crystal & space group & system & lab value & functional & remark & volume [Å³/atom] \\
\hline
BaScSi & P4/nmm & - & - & HISS & - & 29 \\
hexagonal Sr$_2$Ag$_2$PAs & P$\bar{6}$m2 & - & - & PET-MAD-S 1.6+D3(BJ) (machine-learned potential) & - & 24 \\
CsCl-type PdAl & - & (001) plane strained biaxially by +1.2% & - & LDA & doubtful: the k-mesh, or the interpolation on it, may be too coarse & 14 \\
Li2O & Pnma & +1.6% uniaxial strain along [100] & unstrained Li2O (Fm-3m): volume 8.22 Å³/atom (diffraction) & HSE06 & - & 8 \\
IrAgSn4 & P4/mmm & - & - & r2SCAN+SOC & - & 23 \\
SrSe2 & C2/c & - & - & LDA & - & 27 \\
cubic Sr$_2$Pb & Fm$\bar{3}$m & - & Sr2Pb (Pnma): volume 38.47 Å³/atom (diffraction) & PBEsol & - & 42 \\
MgCdZnO3 & R3m & - & - & r2SCAN+rVV10 & - & 13 \\
vanadium aluminium carbide MAX phase & - & (10$\bar{1}$0) plane strained biaxially by -1% & - & r2SCAN+D3(BJ)-ATM & - & 12 \\
Mg5CdTe6 & P31m & - & - & optPBE-vdW & - & 35 \\
monoclinic SSe₄Sr₆Te & C2/m & - & - & PET-MAD-S 1.6 (machine-learned potential) & - & 31 \\
orthorhombic cesium trichlorostannate (CsSnCl$_3$) & Pnma & - & CsSnCl3 (Pm-3m): volume 33.35 Å³/atom (diffraction) & r2SCAN & - & 33 \\
monoclinic LiPS & P2$_1$/m & - & - & r2SCAN & - & 19 \\
Mg2YAu2 & I4/mmm & - & - & MS0 & - & 21 \\
Rb2AcYS4 & P2/m & - & - & PET-MAD-S 1.6 (machine-learned potential) & - & 30 \\
cubic germanium(IV) fluoride (GeF$_4$) & I$\bar{4}$3m & 2 GPa & GeF4 (I-43m) at ambient pressure: volume 16.50 Å³/atom (diffraction) & r2SCAN+rVV10 & - & 13 \\
cubic Pb$_4$GeSn$_3$ & P$\bar{4}$3m & - & - & r2SCAN & - & 37 \\
orthorhombic BaSeBr & Immm & - & - & optPBE-vdW & - & 37 \\
hexagonal LaLiO$_2$ & P6$_3$/mmc & - & - & r2SCAN & - & 18 \\
orthorhombic Li$_3$Sc$_3$Ag$_3$Al$_2$Ga & Imm2 & - & - & r2SCAN-L & - & 17 \\
orthorhombic SrYZn$_4$ & Immm & - & - & PBEsol & - & 21 \\
tetragonal ScNi$_2$P$_2$ & I4/mmm & - & - & LDA & - & 12 \\
cubic elemental sodium (Na) & Im$\bar{3}$m & (111) plane strained biaxially by -0.75% & unstrained Na (Im-3m): volume 37.98 Å³/atom (78 K, diffraction) & r2SCAN+D3(BJ)-ATM & doubtful: the k-mesh, or the interpolation on it, may be too coarse & 36 \\
monoclinic Ba$_2$ZnAsSb & P2$_1$/m & - & - & rev-vdW-DF2 & - & 36 \\
cubic ZrFe$_5$ & F$\bar{4}$3m & 5 GPa & - & HSE06 & - & 14 \\
cubic Ba$_2$MgSeO$_6$ & Fm$\bar{3}$m & - & - & PET-OMAD-S (machine-learned potential) & - & 13 \\
hexagonal molybdic oxide (MoO$_3$) & P6$_3$22 & - & MoO3 (Pnma): volume 12.69 Å³/atom (diffraction) & MACE-MPA-0 (machine-learned potential) & - & 12 \\
Mg2Ni3As & R-3m & - & - & PBEsol & - & 13 \\
Cu2InGaSe2Te2 & C2 & - & - & PET-OMAD-S (machine-learned potential) & - & 25 \\
CaZr2Pd2 & I4/mmm & - & - & HSE06 & - & 23 \\
tetragonal RhCo$_5$ & P4/mmm & - & - & HSE06 & - & 12 \\
rhombohedral Pt$_3$S$_8$ & R$\bar{3}$ & - & - & r2SCAN-L & - & 18 \\